r²SCAN predicts that the (100) surface of In2AlNSb2 in I-4m2 (8.2 Å film) has a calculated bandgap of 0.00 eV. LDA gives AlYO$_3$ in R$\bar{3}$c a calculated bandgap of 4.96 eV. HSE06 gives the (100) face of MnSeO$_3$ in Pnma (9.0 Å thick layer) (remark: not the ground state) a calculated bandgap of 3.67 eV. GLLB-SC predicts that SnTl$_2$Cl$_6$ in Fm$\bar{3}$m has a calculated bandgap of 4.61 eV. HSE06 predicts that the (11-20) surface of wurtzite InN in P63mc (7.0 Å film) has a calculated bandgap of 1.31 eV. In experiments on bulk InN (P63mc), the band gap is 0.7 eV (300 K, direct). GGA-PBE predicts that Ge$_2$SiN$_4$ in Pm has a calculated bandgap of 2.57 eV. GGA-PBE gives the (110) face of B1 ZnO (9.1 Å thick layer) (remark: doubtful: so small a gap may close between the k-points) a calculated bandgap of 0.06 eV. When bulk ZnO (phase not stated) is measured, the band gap is 3.37 eV (intrinsic ZnO). rev-vdW-DF2 predicts that a 2D sheet of 2H-WSSe (number of layers: 1) has a calculated bandgap of 1.79 eV. When WSSe (P3m1) is measured, the optical gap is 1.9 eV (film, 1 layer, 0 K, photoluminescence). r²SCAN+rVV10 gives the (11$\bar{2}$0) face of Zn$_2$MgS$_3$ in R3m (3.8 Å thick layer) a calculated bandgap of 3.75 eV. PBE0@PBE predicts that InAlO3 in C2/m has a calculated bandgap of 5.03 eV. GGA-PBEsol gives Zn2STe in R3m a calculated bandgap of 0.30 eV. In experiments on ZnS0.5Te0.5 (alloy), the band gap is 2.36 eV. GGA-PBEsol gives AlScMgO$_4$ in R3m a calculated bandgap of 4.44 eV.